First-principles data

Ta3Ru4Rh2B6 [P1]
functional: DFT (r2SCAN)
formation energy: -0.57 eV/atom

tetragonal Tc2SrP2 [I4/mmm, No. 139]
functional: DFT (r2SCAN)
largest atomic moment: 0.33 μB
magnetisation: 0.11 T
size of the spin polarisation at Fermi level: 27 %
lead of parallel spins over the best other order: 10 meV per magnetic atom

LuTe2 [P4/nmm]
functional: r2SCAN+rVV10
formation energy: -1.18 eV/atom

tetragonal BeZnSe2 [I-42d, No. 122]
functional: hybrid DFT (HSE06)
formation energy: -0.89 eV/atom

cubic In2PtPd [Fm-3m, No. 225]
functional: DFT-PBEsol
formation energy: -0.48 eV/atom

orthorhombic SnHfO4 [Cmmm, No. 65]
functional: DD-r2SCANH with spin-orbit coupling
excess of the least direct gap over the band gap by DD-r2SCANH: 0.00 eV

hexagonal AgCl [P63/mmc, No. 194]
functional: r2SCAN+rVV10
volume: 21.0 Å³/atom
observed: AgCl (Fm-3m): volume 21.33 Å³/atom (diffraction)

rhombohedral ordered In0.25Al0.75P [R3m, No. 160], start: r²SCAN
functional: G0W0@r2SCAN
least direct gap by G0W0 from r2SCAN: 3.10 eV
excess of the least direct gap over the band gap by G0W0 from r2SCAN: 1.02 eV

cubic AlAsCl8 [F-43m, No. 216]
functional: r2SCAN+D4
net magnetic moment: 0.00 μB/atom

cubic PaCsO3 [Pm-3m, No. 221]
functional: DFT (r2SCAN)
static dielectric constant: 23.3

monoclinic CsPCl6 [C2/c, No. 15]
functional: r2SCAN+rVV10
volume: 26.4 Å³/atom

monoclinic K3MoO7P [C2/m, No. 12]
functional: hybrid DFT (HSE06)
calculated least direct gap: 4.90 eV